We ran GFN1-xTB (tight binding) on zinc-blende CuCl [F-43m] (+1% uniaxial strain along [001]) and found that its calculated energy band gap is 1.8 eV. In the lab, unstrained CuCl (zincblende, F-43m) shows a band gap of 3.4 eV.
When tetragonal Cs2RbTaO8 [No. 121] (+3% (001) biaxial strain) is calculated with HSE06@PBE, the calculated minimum vertical band gap is 5.964 eV.
We ran DFT (PBEsol) on orthorhombic ordered Hf2.5Zr2.5Pt3 [No. 38] (+0.5% (001) biaxial strain) and found that its DOS near EF (about ±0.4 eV) is 0.963 states/eV per atom, its strain energy per atom is 0.582 meV/atom and its average of the two in-plane principal stresses (tension taken as positive) is 1.123 GPa.
When cubic V4GaS8 [No. 216] is calculated with DFT (PBE), the average volume per atom is 18 Å3/atom. Experimentally, it has a volume of 17.34 Å³/atom (diffraction).
We ran DFT (LDA) on GeSiO4 [P2] and found that its me* is 0.63 m0.
When hexagonal ordered Sn0.5Si0.5O2 [No. 186] is calculated with DFT (PBE), the calculated minimum vertical band gap is 2.992 eV.
When Bi-IV (+1% (001) biaxial strain) is calculated with DFT (PBE), the longest center-to-vertex distance in the Bi coordination polyhedron is 3.841 Å and the out-of-plane strain ε⊥ for the (001) orientation is -0.664 %.
When B2 TiAl [No. 221] is calculated with DFT (PBEsol), the formation enthalpy is -0.3 eV/atom. Experiment gives TiAl (P4/mmm) a formation enthalpy of -75 kJ/mol (298 K).
When stannite Cu2CdSiTe4 [No. 121] (uniaxial strain ∥ [110]: +2.4%, transverse dimensions constant) is calculated with DFT (PBEsol), the strain energy per atom is 3.507 meV/atom.
We ran DFT (LDA) on orthorhombic In3Al2N2Sb3 [No. 44] and found that its formation enthalpy is -0.1 eV/atom.
We ran SevenNet-l3i5 (machine-learned potential) on TiSi2 [Fm-3m] and found that its average volume per atom is 18 Å3/atom. Experiment gives TiSi2 (Fddd) a volume of 14.14 Å³/atom (diffraction).
When Pd3CoSe2Te2 [P3m1] is calculated with MACE-MPA-0 (machine-learned potential), the softest optical mode frequency at q = 0 (negative if unstable) is 13.55 cm^-1.
When tetragonal Y2CuGa8 [No. 123] (+0.5% [100] uniaxial strain) is calculated with PET-MAD-S 1.6 (machine-learned potential), the average volume per atom is 18 Å3/atom.
We ran DFT (PBEsol) on a two-dimensional structure of HfTi2Se6 (in-plane uniaxial ε = -1.2%, ⊥ shortest lattice translation) and found that its strain energy per atom is 1.215 meV/atom and its uniaxial membrane stress (negative in compression) is -0.779 N/m.
We ran DFT (PBEsol) on hcp Cd (at a pressure of 4 GPa) and found that its DOS near EF (about ±0.2 eV) is 0.200 states/eV per atom, its avg. Fermi velocity vF is 14.49 10⁵ m/s, its unscreened plasma energy averaged over polarisation directions is 8.189 eV, its ħω_p,ab is 7.699 eV, its Drude plasma energy ħω_p along the c axis is 9.089 eV and its directionally averaged resistivity–mean free path product is 11.62 10⁻¹⁶ Ω m².
We ran DFT (PBEsol) on orthorhombic Pb2TiSnO6 [No. 25] and found that its formation enthalpy is -1.9 eV/atom.